| formula | space group | case | functional | remark | result | experiment |
|---|---|---|---|---|---|---|
| L12 Al3Pu | - | - | PBEsol | not the ground state | average volume per atom 18.9 Å^3/atom | - |
| ZnRu4Ni2Hf | Amm2, no. 38 | -2.25% equibiaxial strain in (001), other strain components zero | PBEsol | - | electronic density of states near the Fermi level (within about 0.2 eV) 0.882 states/eV per atom; ΔE vs. the undeformed cell 24.30 meV atom⁻¹; direction-averaged in-plane stress σ_ip (positive for tension) -13.66 GPa | - |
| CrPd2Te4 | C2/m, no. 12 | parallel spin configuration | LDA | - | average volume per atom 21.6 Å^3/atom | - |
| LiCd9 | Pmmm, no. 47 | - | PET-MAD-S 1.6 (machine-learned potential) | - | G_Hill 6.11 GPa; Young's modulus E in the Hill approximation 17.62 GPa; Poisson's ratio from the Hill-averaged bulk and shear moduli 0.442; polycrystalline P-wave velocity 2.679 km/s; transverse acoustic velocity v_T in polycrystalline form 0.867 km/s; Debye temperature from elastic wave velocities 106.8 K | - |
| SnPt3 | Fm-3m, no. 225 | - | PET-MAD-S 1.6 (machine-learned potential) | - | heat of formation -0.24 eV/atom | SnPt3 (Pm-3m): formation enthalpy = -0.5204 eV/atom (298 K, direct calorimetry) |
| BaInVF6 | P3m1 | spins parallel | EV93 | - | total magnetic moment per atom 0.22 Bohr magnetons per atom | - |
| ordered Cs2CaCl2I0.5Br1.5 | Amm2, no. 38 | -1% [010] uniaxial strain | r2SCAN | doubtful | hole effective mass m_h* harmonically averaged over directions 2.079 m_0 | - |
| MnP-type PdGe | Pnma, no. 62 | at 7.5 gigapascals | r2SCAN | - | lattice constant a 5.662 Å; b 3.520 Å; lattice constant c 6.177 Å; density ρ 9.661 g/cc; average distance from each atom to its closest neighbor 2.469 Å; minimum first-shell distance around Pd 2.469 Å | PdGe (Pnma): a = 5.782, b = 3.481, c = 6.259 Å (diffraction, on the paper's own axes) |